Computed values

Within SevenNet-0 (machine-learned potential), the lead tin zirconium oxide Pb2SnZrO6 (P4/mmm) is found to have a volume per atom of 14 Å3/atom. Within MACE-MPA-0 (machine-learned potential), the tungsten molybdenum silicide W2MoSi6 (C222) (uniaxial [001] strain of -0.5%) is found to have a volume per atom of 13 Å3/atom. Within PBEsol, the Ti-Hf-Fe compound TiHfFe4 (F-43m) (remark: doubtful) is found to have a volume per atom of 13 Å3/atom. Ge4SSe3 (Pmc21) (uniaxial [100] strain of -2%) was studied in rev-vdW-DF2, where its volume per atom equals 23 Å3/atom. the lithium bismuth sulfide LiBiS2 (P4/mmm) (+0.75% biaxial strain parallel to (001)) was studied in PBEsol, where its volume per atom equals 21 Å3/atom. the cobalt sulfide CoS (P63/mmc) (pressure: 2 GPa) was studied in PET-OMat-S (machine-learned potential), where its volume per atom equals 12 Å3/atom. Experimentally, CoS (P63/mmc) at ambient pressure has a volume of 12.66 Å³/atom (diffraction). Within MACE-MPA-0 (machine-learned potential), Mn3GaN (P4/mmm) (+1.5% biaxial strain in the (001) plane) (remark: not the ground state) is found to have a volume per atom of 11 Å3/atom. As measured, unstrained Mn3GaN (Pm-3m) has a volume of 11.85 Å³/atom (diffraction). the Zr-Pb compound ZrPb (Pnma) was studied in LDA, where its volume per atom equals 23 Å3/atom. Within LDA, GaAlO3 (R-3) (at 12 GPa) is found to have a volume per atom of 9 Å3/atom. MnZn4 (Im-3m) (+2% uniaxial strain along [001]) was studied in PBEsol (remark: not the ground state), where its volume per atom equals 18 Å3/atom. the Li-Rh-Sc compound LiRhSc2 (Fm-3m) was studied in SevenNet-0 (machine-learned potential), where its volume per atom equals 18 Å3/atom. Within PBE, the samarium lanthanum nickel antimonide SmLa2Ni2Sb7 (Cmmm) is found to have a volume per atom of 26 Å3/atom. Ge5Si3 (P3m1) (-1.2% uniaxial strain along [0001]) was studied in Tersoff (force field), where its volume per atom equals 21 Å3/atom. Within PBE, rock-salt RbCl (Fm-3m) is found to have a volume per atom of 38 Å3/atom. When it is measured, the volume is 35.60 Å³/atom (diffraction). Within SevenNet-0 (machine-learned potential), Pb2Hg2SeTe3 (Cm) (uniaxial [010] strain of +1.2%) is found to have a volume per atom of 36 Å3/atom. Within PBE, the titanium tungsten nitride TiWN2 (P4/mmm) is found to have a volume per atom of 10 Å3/atom.